sodium cadmium manganese chloride Na2CdMnCl6 in R3, no. 146 by DFT (LDA) -> net magnetic moment 0.50 μB per atom
WMoTl2CaO8 in R3m, no. 160 by DFT (r2SCAN) -> mean electron effective mass 2.08 electron masses
rubidium lead telluride Rb2PbTe2 in Ibam, no. 72 by PET-OMat-S (machine-learned potential) -> shear modulus (Hill average) 3.56 GPa, Young's modulus (Hill average) 9.77 GPa, Poisson's ratio (Hill average) 0.372, longitudinal speed of sound in a polycrystal 2.011 km/s, transverse speed of sound in a polycrystal 0.907 km/s, elastic Debye temperature 83.44 K
FePd2Zn intermetallic in I4/mmm, no. 139, UUDD spin arrangement by rVV10 (remark: doubtful) -> energy relative to the parallel start 53.74 meV per Fe atom
ZrMn6GaPb5 intermetallic in P-6m2, no. 187 by PBEsol+DMFT (remark: not the ground state) -> largest lasting moment of a d shell in the paramagnet 2.758 μB, largest instantaneous moment of a d shell 3.134 μB
Li2RhGa intermetallic in F-43m, no. 216, biaxially strained by +2.4% in the (001) plane by DFT (LDA) -> volume 12.8 Å³ per atom [measured: unstrained Li2RhGa (F-43m): volume = 13.72 Å³/atom (diffraction)]
SrSiCl6 in Fm-3m, no. 225 by DFT (PBEsol) -> formation energy -1.51 eV per atom
rubidium indium molybdenum oxide RbInMo2O8 in P-3m1, no. 164 by optB88-vdW -> calculated band gap 4.25 eV
LaScAl2O6 in P-3m1, +0.5% uniaxial strain along [11-20] by PBE0 -> calculated band gap 5.82 eV
NbRu5RhAl5 intermetallic in I-4m2, no. 119 by DFT (PBEsol) (remark: without LO-TO splitting) -> highest zone-center phonon frequency 368 cm⁻¹
HfCr3CN3 in P4/mmm, no. 123 by DFT (r2SCAN) -> net magnetic moment 1.05 μB per atom
zinc cobalt chromium oxide ZnCo2CrO6 in R3, no. 146, cell parameters taken from ZnMn2CrO6 by TM (remark: doubtful: so small a gap may close between the k-points) -> calculated band gap 0.05 eV
Sc3Au2Zn2Sn2 intermetallic in Cm, no. 8 by optB88-vdW (remark: doubtful: it includes the strain energy of another functional's geometry) -> formation energy -0.59 eV per atom
C6H12S2 in P-1, no. 2 by HSE06+D3 -> volume 10.2 Å³ per atom
hafnium indium gallium carbide Hf4InGaC2 in R-3m, no. 166 by r2SCAN+SOC -> calculated band gap 0.00 eV
IrCo5Ni intermetallic in Cmmm, no. 65, biaxially strained by +3% in the (100) plane by DFT (PBEsol) -> density of states within about 0.4 eV of the Fermi level 1.275 states/eV per atom, spin polarisation near the Fermi level -38.72 %, largest spin moment on one atom 1.728 μB, energy relative to the unstrained cell 16.66 meV/atom, mean in-plane stress, positive in tension 7.583 GPa